Calculated properties

With r²SCAN+U, we obtain for CuFeO5P in Pnma a V/N of 10.9 Å^3/atom. In experiments on it, the volume is 10.77 Å³/atom (diffraction).

Calculations on pyrochlore Hf2O7Y2 with r²SCAN yield a ΔEf of -3.87 eV per atom.

With r²SCAN, we obtain for rock-salt ErSb in Fm-3m (remark: 4f moments left out) a net magnetic moment μ of 0.00 μB/atom.

Calculations on Al2CdTe4 in I-42m with r²SCAN yield a ΔEf of -0.57 eV per atom.

With r²SCAN, we obtain for a neutral S-site vacancy (VS) in NaS4SiSr4 in Ccce a change in total supercell magnetisation on introducing a vacancy of 0.00 μ_B.

With an optimally tuned hybrid (PBE-based, with a spin-orbit correction), we obtain for BaGa4Se7 in Pc a theoretical direct–fundamental bandgap difference (optimally tuned hybrid functional) of 0.00 eV.

With r²SCAN+D4, we obtain for a neutral S vacancy in 2H-WS2 in P63/mmc a change in total supercell magnetisation on introducing a vacancy of 0.00 μ_B.

With r²SCAN+rVV10, we obtain for NaLiAc2O2Te2 in P4/nmm a G-modulus of 32 GPa and a modulus of elasticity of 80 GPa.